compound  space group  system  theory  remark  calculated band-gap energy [eV]  experiment
CuAlTe2  R3m  -  PBEsol  -  0.0  CuAlTe2 (I-42d): band gap 2.06 eV
ZrHf2SiO8  Pm  -  HSE06@PBE  -  4.7  -
SnTiSrBaO6  F-43m  -  RPBE  -  3.2  -
1T-TiSe2  P-3m1  at p = 2 GPa  GFN1-xTB (tight binding)  doubtful: it relaxed to a cell whose proportions differ from the given one's by over 8%  0.0  TiSe2 (1T, normal state (1x1x1), P-3m1) at ambient pressure: band gap 0.07 eV (300 K, earlier equilibrium experiments)
WReP4  Cm  -  RPBE  -  0.0  -
SnCsClI2  Pmmm  -  HSE06  -  2.4  -
SnAlZn3Pt3  Amm2  -  PBEsol  -  0.0  -
B4N3P  Cm  +1.5% biaxial strain in the (001) plane  GW (G₀W₀@PBE)  -  2.6  -
Hg2CdMgTe4  Pmm2  -  PW91  -  0.2  -
Al4GaIn2P7  Imm2  +0.5% equibiaxial strain in (001)  PBE  -  1.4  -
Al2PAs  P213  -  HSEsol  -  1.3  -
WSe2  -  sheet, +3% uniaxial strain in its plane, at right angles to a shortest lattice vector  LDA  -  0.0  -
ZrSn3S2Se6  P3m1  -  LDA  -  0.4  -
Nb4SiCN2  C2/m  +4.5% biaxial strain in the (001) plane  LDA  -  0.0  -
Ga3InN4  Cm  -1.5% equibiaxial strain in (100)  PBEsol  -  1.0  Ga3InN4 (alloy, P63mc): band gap 2.55 eV (film, 105 nm, 295 K, optical transmission)
Hf3W3Ga2  R32  +1% biaxial strain in the (0001) plane  RPBE  -  0.0  -